Calculated properties

With SevenNet-l3i5+D3(BJ) (machine-learned potential), we obtain for strontium manganite (SrMnO3) [C222_1, No. 20] (biaxially strained by -1.5% in the (001) plane) (remark: not the ground state) an atomic volume of 11.8 Å3/atom. Measurements on unstrained SrMnO3 (P63/mmc) find a volume of 11.64 Å³/atom (diffraction).
With DFT (PBEsol), we obtain for 4H-SiC [P63mc] (+0.5% uniaxial strain along [0001]) an atomic volume of 10.4 Å3/atom. As measured, unstrained SiC (R3m) has a volume of 10.35 Å³/atom (diffraction).
With r2SCAN+D3(BJ), we obtain for MgSiN2 [P3m1] an atomic volume of 10.7 Å3/atom.
With vdW-DF2, we obtain for Bi1 Ge2 S8 Sb3 [Cm, No. 8] an atomic volume of 27.9 Å3/atom.
With r2SCAN meta-GGA, we obtain for Mo5 N7 W2 [P-6m2, No. 187] (biaxially strained by +1% in the (0001) plane) an atomic volume of 10.3 Å3/atom.
Calculations on NbAgSi2 [P4/nmm] with PET-OMAD-S (machine-learned potential) yield an atomic volume of 15.3 Å3/atom.
With DFT (PBE), we obtain for Hf1 S4 Sn1 [Cmmm, No. 65] an atomic volume of 23.5 Å3/atom.
Calculations on ordered Ba0.5Sr0.5Hf0.5Ti0.5O3 [Pmmm, No. 47] (biaxially strained by +2% in the (100) plane) with PET-OMAD-S (machine-learned potential) yield an atomic volume of 13.5 Å3/atom.
Calculations on O2 Sc2 Se1 [I4/mmm, No. 139] with r2SCAN meta-GGA yield an atomic volume of 14.8 Å3/atom.
With PBE+U, we obtain for Ni2 O8 Si2 Sr1 [P-3m1, No. 164] an atomic volume of 15.5 Å3/atom.
With DFT (PBEsol), we obtain for Ge1 Mg1 N1 P1 [P3m1, No. 156] ([11-20] axis strained uniaxially by +2%) an atomic volume of 16.9 Å3/atom.
Calculations on beta-InGaO3 (biaxially strained by +0.8% in the (001) plane) with PET-OMAD-S (machine-learned potential) yield an atomic volume of 12.5 Å3/atom. In experiments on unstrained InGaO3 (P63/mmc), the volume is 11.42 Å³/atom (diffraction).
With PET-OMAD-S (machine-learned potential), we obtain for As1 Cd1 [Pbca, No. 61] (biaxially strained by +0.8% in the (001) plane) an atomic volume of 23.5 Å3/atom.
Calculations on Ga3Al5N3As5 [Cm] (+1% biaxial strain in the (100) plane) with PET-OMat-S (machine-learned potential) yield an atomic volume of 19.3 Å3/atom.
With r2SCAN meta-GGA, we obtain for rock-salt strontium telluride [Fm-3m, No. 225] ([111] axis strained uniaxially by +1%) an atomic volume of 37.8 Å3/atom.
With DFT (PBE), we obtain for fcc titanium an atomic volume of 17.3 Å3/atom. In experiments on Ti (P63/mmc), the volume is 17.66 Å³/atom (diffraction).
With DFT (PBE), we obtain for hexagonal tungsten(VI) oxide [P6/mmm, No. 191] an atomic volume of 15.1 Å3/atom. Experimentally, WO3 (P6/mmm) has a volume of 14.99 Å³/atom (diffraction).
With DFT (PBEsol), we obtain for VTaO4 [I-4m2] an atomic volume of 12.1 Å3/atom.
With DFT (PBE), we obtain for Hf1 N3 W2 [P-3m1, No. 164] an atomic volume of 10.7 Å3/atom.
Calculations on Co3 Mn1 [P-6m2, No. 187] with MEAM (force field) yield an atomic volume of 11.3 Å3/atom.
With DFT (PBE), we obtain for CuAu-ordered Ga2PAs [P-4m2] an atomic volume of 22.4 Å3/atom.
Calculations on Co2 Ni1 Pd1 Pt2 [C2/m, No. 12] (biaxially strained by +1% in the (001) plane) with DFT (PBE) yield an atomic volume of 13.5 Å3/atom.
Calculations on Al2 Ga1 N3 [Cm, No. 8] (Cm configuration, 50% heteroatomic pairs) with MACE-MPA-0 (machine-learned potential) yield an atomic volume of 11.0 Å3/atom.
Calculations on C1 N5 Ti6 [P2/m, No. 10] (biaxially strained by +0.8% in the (001) plane) with GFN1-xTB (tight binding) yield an atomic volume of 9.4 Å3/atom.